Crystal	Symmetry	System	Theory	Remark	Result	experiment
Heusler MnFe₂Al	Fm-3m, #225	-	AM05	-	net spin moment 0.51 μ_B/atom	saturation moment per atom = 0.3425 μB (2 K, spontaneous magnetization)
rhombohedral BiFeO₃	-	ε_biax = -2.25% in the (0001) plane, all other strains zero	HSE06	-	computed smallest direct gap 3.395 eV; largest single-site spin moment (m_max) 4.114 Bohr magnetons	unstrained BiFeO3 (R3c): ordered moment = 3.75 μB (for Fe)
trigonal TaWSe₄	P-3m1, #164	-	r2SCAN+D3(BJ)	-	cell volume per atom 21.4 Å³ per atom	-
BiSbSe₃	-	two-dimensional (2D) nanosheet, under an in-plane biaxial strain of +1.2%	r2SCAN	doubtful	valence band maximum below the vacuum level 5.91 eV	-